Simulation summary

formula	space group	method	remark	result	experiment
C12H9Cl2N5OZn2	C2/c	r2SCAN+rVV10	-	energy above the hull (EAH) 196 meV atom⁻¹; cohesion energy 4.96 eV per atom; density 2.07 g/cm³	-
SnAgSiSe4	I-4	r2SCAN+rVV10	-	net magnetization 0.08 μ_B/atom	-
AlRu2Sc	P4/mmm	DFT-r2SCAN	-	unscreened Drude plasma frequency ħω_p 6.16 eV; lowest of the three principal unscreened plasma energies 6.00 eV; lowest plasmon frequency 16.67 eV; plasmonic FOM (−Re ε/Im ε) at 633 nm 0.31; total solar absorptance of an opaque surface 41 %; VLT (10 nm film) 52 %	-
C16H16N4O6S2	P-1	r2SCAN+rVV10	-	average net Bader charge per C atom 0.20 e; average net Bader charge per H atom 0.24 e; average net Bader charge per O atom -1.41 e; average net Bader charge per N atom -1.36 e; average net Bader charge per S atom 3.39 e	-
MnCaCs2Cl6	Fm-3m	r2SCAN+U+rVV10	-	V_zz(Cs) 0.00 ×10²¹ V/m²; V_zz(Ca) 0.00 ×10²¹ V/m²; V_zz(Mn) 0.00 ×10²¹ V/m²; V_zz(Cl) 6.64 ×10²¹ V/m²; η_Q(Cl) 0.00; magnitude of e²qQ/h at the Cl site 13.1 MHz	-
C10H8Cl2CoN2	P-1	DFT-HSE06	-	calculated bandgap energy 3.25 eV	-
SrMgGa2Si	Imm2	DFT-r2SCAN	-	elastic stiffness C44 24.1 GPa; elastic stiffness C55 44.3 GPa; elastic stiffness C66 35.1 GPa	-
ZnCu2K3F9	C2	r2SCAN+U	-	E_f -2.55 eV per atom	-
Y5Al2Sn	I4/mcm	DFT-r2SCAN	-	maximum ρλ over the transport axes 52.2 ×10⁻¹⁶ Ω m²; current spin polarization 13 %	-
Sc2In	P-62m	DFT-r2SCAN	-	E_f -0.42 eV per atom	-
Al3Ga4AuCa2	P-4m2	DFT-r2SCAN	-	reflectance at a wavelength of 450 nm 64 %; reflectance at a wavelength of 550 nm 56 %; reflectance at a wavelength of 633 nm 55 %; reflectance at a wavelength of 650 nm 56 %	-
YSiF7	P21/c	DFT-r2SCAN	-	elastic stiffness C46 -21.2 GPa	-
UOAt	P4/nmm	r2SCAN+rVV10	-	unsigned on-site spin magnetic moment (U, w/ SOC) 2.24 Bohr magnetons; net spin moment with SOC 2.89 μB per formula unit	-
Mn3Cr2Ti	P4/mmm	DFT-r2SCAN	-	maximum ρλ over the transport axes 14.4 ×10⁻¹⁶ Ω m²; current spin polarization 55 %	-
La2RhIn8	P4/mmm	DFT-r2SCAN	-	cell volume per atom 25.2 Å³/atom	volume 24.77 Å³/atom (293 K, diffraction)
Fe2ZrCP	Cmcm	DFT-r2SCAN	-	elastic stiffness C44 89.5 GPa; elastic stiffness C55 126 GPa; elastic stiffness C66 87.0 GPa	-
NiAs-type cobalt monoantimonide	-	DFT-r2SCAN	-	CIELAB lightness 74; a* 6; b* value 7; chroma (C*_ab) 9	-
NaAt·2H2O	P-1	r2SCAN+rVV10	-	DOS effective mass m*_DOS (holes) 9.9 mₑ; VB effective density of states at 300 K 7.8e+20 per cm³; ΔE(VB1–VB2) 0.08 eV	-
GdP	Fm-3m	DFT-r2SCAN	-	Fermi-level DOS projected onto Gd 5d orbitals (per eV per Gd atom) 0.064; Fermi-level DOS projected onto Gd 4f orbitals (per eV per Gd atom) 0.010; Fermi-level DOS projected onto P 3p orbitals (per eV per P atom) 0.073	-
Ru5ScY4	P4/mmm	DFT-r2SCAN	-	wavelength of the reflectance dip 430 nm; dip reflectivity R_dip 35 %	-
CdPt4LiP	P4/mmm	DFT-r2SCAN	-	cell volume per atom 15.4 Å³/atom	-
RuY4Cl4	C2/c	DFT-HSE06	-	calculated E_g^dir 1.11 eV; calculated E_gap with SO coupling 1.06 eV	-
PtCa3Sr	C2	DFT-r2SCAN	-	calculated bandgap energy 0.00 eV	-
Ba2BiZnO6	Fm-3m	DFT-r2SCAN	-	mean atoms-in-molecules (AIM) basin volume for Ba 22.1 Å3; mean atoms-in-molecules (AIM) basin volume for Bi 12.0 Å3; mean atoms-in-molecules (AIM) basin volume for Zn 8.1 Å3; mean atoms-in-molecules (AIM) basin volume for O 13.2 Å3	-
Ru5Ta3B2	P4/mbm	DFT-r2SCAN	-	real dielectric function ε_1(633 nm) 28; Im(ε) at 633 nm 24	-
SnCl4·5H2O	C2/c	r2SCAN+rVV10	-	shear modulus 7.9 GPa; Young's modulus E 20.7 GPa; ν 0.32; density 2.38 g/cm³; modulus of hydrostatic compression 18.5 GPa; elastic anisotropy index Aᵁ 1.3	density 2.2 g/cm³ (monoclinic)
AgNbO3 (silver niobate)	Cmcm	DFT-r2SCAN	-	mean atoms-in-molecules (AIM) basin volume for Ag 16.4 Å3; mean atoms-in-molecules (AIM) basin volume for Nb 8.8 Å3; mean atoms-in-molecules (AIM) basin volume for O 11.8 Å3	-
InPd5Ca6	Immm	DFT-r2SCAN	-	E_f -0.61 eV per atom	-
Sn3Au6Ba2	P-62m	DFT-r2SCAN	-	cell volume per atom 26.5 Å³/atom	-
OsKBr6	R-3m	r2SCAN+rVV10	-	CBM effective mass 4.10 mₑ	-
UCaTlCl6	P-31c	r2SCAN+U	-	nearest-neighbour Ca–Cl distance 2.74 Å; nearest-neighbour U–Cl distance 2.78 Å; nearest-neighbour Tl–Cl distance 3.23 Å	-
ZnAu4Pd	C2/m	DFT-r2SCAN	metallic, and in good metals electrons carry most of the heat	Pugh ratio (K/G) 5.22; v_l 3.48 km s⁻¹; transverse acoustic velocity 1.36 km s⁻¹; Debye sound velocity v_D 1.54 km s⁻¹; θ_Debye 180 K; minimum lattice contribution to the thermal conductivity 0.53 W m⁻¹ K⁻¹	-